Simulation summary

With rev-vdW-DF2, we obtain for sigma-Ta2Al in P42/mnm an E$_{form}$ of -0.24 eV/atom. Experiment gives it a formation enthalpy of -34.2 kJ/mol (298 K, Knudsen effusion mass spectrometry).
With r²SCAN+rVV10, we obtain for SrMgF$_4$ in No. 4 an E$_{form}$ of -4.06 eV/atom.
Calculations on Ba2CuTeO6 in C2/m, #12 with revPBE (remark: it relaxed far from the starting structure) yield an E$_{form}$ of -1.61 eV/atom.
With PET-OMat (a learned potential that was trained on PBE), at its own relaxed structure and not DFT's, we obtain for γ′-Ni$_3$Al in No. 221 an E$_{form}$ of -0.43 eV/atom. In the lab, Ni3Al (Pm-3m) shows a formation enthalpy of -150.8 kJ/mol (298 K).
Calculations on KInS$_2$ in No. 15 with HSE06 yield an E$_{form}$ of -1.07 eV/atom.
With vdW-DF3-opt2, we obtain for AlB2-type NbB$_2$ an E$_{form}$ of -0.74 eV/atom. Experimentally, NbB2 (P6/mmm) has a formation enthalpy of -251.2 kJ/mol (298 K).
With rev-vdW-DF2, we obtain for Ti$_5$Ge$_3$ in No. 193 an E$_{form}$ of -0.71 eV/atom. In experiments on it, the formation enthalpy is -558 kJ/mol (give or take 0.052, by the third law with an estimated entropy, at 298 K, by Knudsen effusion mass spectrometry).
Calculations on ZrSi$_2$ in No. 63 with r²SCAN+rVV10 yield an E$_{form}$ of -0.68 eV/atom. Measurements on it find a formation enthalpy of -159 kJ/mol (C49, 298 K).